Calculated properties

monoclinic Rb3NaMgTeO6 (C2) / r2SCAN / D_calc 4.93 g/cm^3 / cohesive energy 3.78 eV/atom
tetragonal MgTi2O4 (P-4m2) / PBE / calculated band-gap energy 0.0 eV
monoclinic Ti2TaO6 (C2/m) / r²SCAN+U / formation energy from the elements -3.2 eV/atom
TlAgTe (Pnma) / PBE / formation energy from the elements -0.2 eV/atom; vs experimental value: formation enthalpy -64 kJ/mol (at 298 K, by electromotive force measurements)
MnScF6 (C2/m) / r²SCAN+U / D_calc 2.37 g/cm^3 / E_hull (compound itself excluded from the hull) 35 meV/atom
hexagonal Rb3VBr3Cl2 (P6_3/mcm) / r²SCAN+U / formation energy from the elements -1.8 eV/atom
monoclinic LiSi2BN4 (Pc) / PBE / formation energy from the elements -1.0 eV/atom
rhombohedral CoFeO3 (R3c) / PBE / average volume per atom 9 Å3/atom
orthorhombic AsCl3 (arsenic trichloride) (P2_12_12_1) / r²SCAN+D4 / crystal lattice energy 53.9 kJ mol⁻¹
vacancy-ordered double perovskite rubidium hexaiodoplatinate / PBE / D_calc 4.86 g/cm^3 / E_hull (compound itself excluded from the hull) -33 meV/atom / cohesive energy 2.45 eV/atom
orthorhombic IrBi2 (Pnnm) / r2SCAN / magnetic moment 0.0 μ_B/atom
monoclinic ScNbSe4 (P2/m) / r2SCAN (remark: the magnetic order is undecided) / maximum magnetic moment on an individual atom 0.05 μB / spontaneous magnetization 0.00 T / spin polarization ratio at the Fermi energy (absolute value) 11 % / magnetic energy difference ΔE = E_other − E_FM (lowest-energy other order) 0.0 meV per magnetic atom
hexagonal RaMnO3 (P6_3/mmc) / r²SCAN+U / maximum magnetic moment on an individual atom 2.55 μB / spontaneous magnetization 0.00 T / magnetic energy difference ΔE = E_other − E_FM (lowest-energy other order) -103 meV per magnetic atom
hexagonal NaAuTe (P6_3/mmc) / r2SCAN / D_calc 7.22 g/cm^3 / E_hull (compound itself excluded from the hull) 13 meV/atom / cohesive energy 2.87 eV/atom / total DOS at the Fermi energy 0.03 per eV per atom
triclinic Rb4Cr3Cl10 (P-1) / r²SCAN+U+rVV10 / calculated band-gap energy 2.2 eV
hexagonal Gd5NiPb3 (P6_3/mcm) / r2SCAN / maximum magnetic moment on an individual atom 7.38 μB / spontaneous magnetization 0.00 T / spin polarization ratio at the Fermi energy (absolute value) 0.0 % / magnetic energy difference ΔE = E_other − E_FM (lowest-energy other order) -9 meV per magnetic atom
monoclinic AcThPSe3 (P2_1/m) / r²SCAN+rVV10 / compression modulus 80 GPa
LaAlGeI2 (R3m) / r²SCAN+D4 / calculated offset of the lowest direct gap above the band gap E_g in a free-standing single layer 0.27 eV / monolayer ionization potential 5.55 eV / vacuum level difference across the freestanding monolayer 1.34 eV / calculated E_g(monolayer) − E_g(bulk) -0.12 eV / net magnetic moment per unit area of a freestanding monolayer 0 μB per nm²
monoclinic Li4Sb2S7 (C2) / r2SCAN / D_calc 2.66 g/cm^3 / E_hull (compound itself excluded from the hull) 70 meV/atom / cohesive energy 3.25 eV/atom
cubic Na3BiO3 (I-43m) / r2SCAN / average volume per atom 16 Å3/atom
orthorhombic Rh2BiSb (Pmn2_1) / r2SCAN / average volume per atom 20 Å3/atom
tetragonal AgMgO2 (I4/mcm) / a study of an altermagnet's splitting in HSE06 (with r²SCAN's k-mesh correction) / HSE06 mean altermagnetic band splitting 0.007 eV
orthorhombic HfRhAl (Pnma) / r2SCAN / D_calc 10.14 g/cm^3 / cohesive energy 6.04 eV/atom / total DOS at the Fermi energy 0.469 per eV per atom
BaB2O3F2 (P321) / r2SCAN / magnetic moment 0.0 μ_B/atom